## Al$_5$GaAs$_6$ (No. 6)
PBE0@PBE results
calculated bandgap: 2.69 eV

## FeAu$_2$ScO$_4$ (No. 164)
PBE results
remark: not the ground state
ΔH$_f$: -1.47 eV per atom

## KBr (No. 216)
WC results
remark: doubtful: it includes the strain energy of another functional's geometry
energy relative to the rock-salt phase: 116.0 meV/atom

## SnMoSe4, sheet
r²SCAN results
density of states within about 0.2 eV of the Fermi energy: 0.349 states/eV per atom

## GeSiCSn (No. 160), +2% uniaxial deformation along [0001]
PBEsol results
average lateral strain: -0.290 %

## Y2CoAl8 (P4/mmm)
PBE results
average volume per atom: 18.1 Å³ per atom

## NbZrHf$_2$O$_8$ (No. 25), (001) in-plane biaxial strain of -1%
PBE results
strain-induced change in total energy: 4.196 meV/atom
average of the two in-plane principal stresses (tension taken as positive): -5.789 GPa

## Ga$_8$P$_3$NAs$_4$ (No. 160)
MACE-MPA-0 (machine-learned potential) results
ΔH$_f$: -0.30 eV per atom

## ordered In$_{0.75}$Ga$_{0.25}$H$_3$ (No. 166)
SCAN results
calculated bandgap: 0.76 eV

## RhAl (Pm-3m), on the lattice of NiAl
rSCAN results
density of states within about 0.2 eV of the Fermi energy: 0.188 states/eV per atom
average Fermi velocity: 7.209 10⁵ m/s

## low cristobalite (SiO$_2$)
r2SCAN+SOC results
calculated direct gap E$_g$,dir: 6.341 eV
measured: SiO2 (P42/mnm): optical gap 8.75 eV (single crystal, 290 K, optical absorption threshold)

## AlSc$_2$YN$_4$ (No. 12), (100) in-plane biaxial strain of +1%
PBE results
strain-induced change in total energy: 2.841 meV/atom
average of the two in-plane principal stresses (tension taken as positive): 3.983 GPa

## Mg$_2$SrN$_2$ (No. 99)
AM05 results
ΔH$_f$: -0.78 eV per atom

## Cd$_6$S$_3$Se$_2$Te (No. 8), +0.5% uniaxial deformation along [100]
PBEsol+D3(BJ) results
calculated bandgap: 0.36 eV

## SnSrRb$_2$IBr$_5$ (No. 47)
PET-OMat-S+D3(BJ) (machine-learned potential) results
average volume per atom: 42.1 Å³ per atom

## CoRuGeSi (P4mm)
LAK results
density of states within about 0.2 eV of the Fermi energy: 0.532 states/eV per atom
average Fermi velocity: 2.925 10⁵ m/s